At the HSE06 hybrid DFT level, IrGe in P63/mmc shows a volume of 16 Å³ per atom. Experimentally, IrGe (Pnma) has a volume of 15.37 Å³/atom (diffraction).
According to MGGAC, Co3Cd2 in P4/mmm has a density of states within about 0.2 eV of the Fermi level of 0.482 states/eV per atom, a spin polarisation near the Fermi level of -36.08 % and a largest spin moment on one atom of 2.140 μB.
According to MACE-MPA-0 (machine-learned potential), WRu4 in I4/m has a shear modulus (Hill average) of 159.4 GPa, a Young's modulus (Hill average) of 411.8 GPa, an elastic constant C11 of 512.1 GPa, an elastic constant C12 of 231.6 GPa, an elastic constant C13 of 249.3 GPa and an elastic constant C33 of 475.2 GPa.
At the DFT (PBEsol) level, Ti5Pb3 in P63/mcm (uniaxial strain ε = -1.2% along [0001]) shows a volume of 19 Å³ per atom.
According to r2SCAN meta-GGA, HfVMo2N4 in P3m1 (under biaxial strain of -1% in the (0001) plane) has a lattice constant a of 2.857 Å, a lattice constant c of 11.28 Å, a density of 9.946 g/cm³, a mean distance to the nearest neighbour of 2.141 Å, a shortest distance from N to its first shell of neighbours of 2.073 Å and a longest distance from N to its first shell of neighbours of 2.255 Å.
According to MACE-MPA-0 (machine-learned potential), Ti3V2Hf3 in Immm has a lowest optical phonon at the zone centre (negative if imaginary) of -45.93 cm⁻¹.
At the r2SCAN meta-GGA level, brownmillerite Sr2In2O5 (under biaxial strain of -0.8% in the (100) plane) shows a lattice constant a of 16.03 Å, a lattice constant b of 6.031 Å, a lattice constant c of 5.800 Å, a density of 5.746 g/cm³, a mean distance to the nearest neighbour of 2.163 Å and a shortest distance from In to its first shell of neighbours of 2.030 Å. Experimentally, Sr2In2O5 (Ima2) has a = 15.84, b = 6.049, c = 5.81 Å (diffraction, on the paper's own axes).
According to DFT (PBEsol), Mn3Ir in I4/mmm (under biaxial strain of +1.2% in the (001) plane) has a lattice constant a of 3.615 Å, a lattice constant c of 14.13 Å, a density of 12.84 g/cm³, a mean distance to the nearest neighbour of 2.512 Å, a shortest distance from Ir to its first shell of neighbours of 2.521 Å and a longest distance from Ir to its first shell of neighbours of 2.557 Å. Experiment gives unstrained Mn3Ir (L12 (AuCu3 type), Pm-3m) a density of 11070 kg/m³.
According to TASK, InAs7O12 in P1 (remark: doubtful) has an electron effective mass of 1.69 electron masses.
According to r2SCAN meta-GGA, ScNi2 in Fd-3m (uniaxial strain ε = +1% along [001]) has a density of states within about 0.2 eV of the Fermi level of 0.687 states/eV per atom, an energy relative to the unstrained cell of 0.563 meV/atom and a uniaxial stress, positive in tension of 1.345 GPa.
According to DD-r²SCANH, tantala in C2/m (remark: doubtful: a label or description may not fit the structure that was computed) has a calculated band gap of 5.8 eV. Experimentally, Ta2O5 (phase not stated) has a band gap of 4.2 eV (300 K).
According to HSEsol, Sc4AsSe4 in C2/m (in the Sc4AsTe4 lattice) has a density of states within about 0.2 eV of the Fermi level of 0.292 states/eV per atom.
At the r2SCAN meta-GGA level, B2 ruthenium aluminide in Pm-3m (strained +3% in shear between [001] and [110]) shows a density of states within about 0.2 eV of the Fermi level of 0.747 states/eV per atom, a mean Fermi velocity of 5.840 10⁵ m/s, an energy relative to the unstrained cell of 5.130 meV/atom and a shear stress of 4.155 GPa.
At the PET-OMat-S (machine-learned potential) level, MgNbOsAl in F-43m shows a bulk modulus of 170 GPa.
According to PBE0@PBE, Hg3Mg5S7Se in P3m1 has a calculated smallest direct gap of 2.201 eV.
According to r2SCAN meta-GGA, CuSbAs2 in I-42d (under biaxial strain of -1.5% in the (001) plane) has a strain normal to the (001) plane of 1.625 %.